DFT results

1T-HfS2
functional: optB88-vdW
theoretical minimum direct band gap: 1.849 eV

ZrGeTe4 (space group Cmc21), 2D sheet, thickness of 2 layers
functional: vdW-DF2
theoretical minimum direct band gap: 0.592 eV

Ga3As2Sb (space group I-4m2), (1 0 0) surface plane, t_film = 10.3 Å
functional: DFT (PBEsol)
theoretical minimum direct band gap: 0.577 eV

GeBi2Se2Te2 (space group R-3m), (10-11) surface, 3.6 Å film
functional: optB88-vdW
theoretical minimum direct band gap: 0.309 eV

antiferrodistortive SrTiO3, (1 0 0) surface plane, t_film = 5.6 Å
functional: HSE03
theoretical minimum direct band gap: 4.412 eV
measured: bulk SrTiO3 (perovskite, I4/mcm): band gap 3.26 eV (single crystal, 3 K, optical absorption)

SnSSe (space group P63mc), 2D sheet, thickness of 2 layers
functional: HSE06@PBE
theoretical minimum direct band gap: 1.761 eV

gallium aluminum oxide GaAlO3 (space group R3m), 2D sheet, thickness 1 layer
functional: PBE0@PBE
theoretical minimum direct band gap: 4.604 eV
measured: GaAlO3 (alloy, R-3c): band gap 6.45 eV (film, XPS energy-loss onset)

indium gallium telluride In3GaTe4 (space group Pm), 2D sheet, thickness 1 layer
functional: HSE06@PBE
theoretical minimum direct band gap: 2.062 eV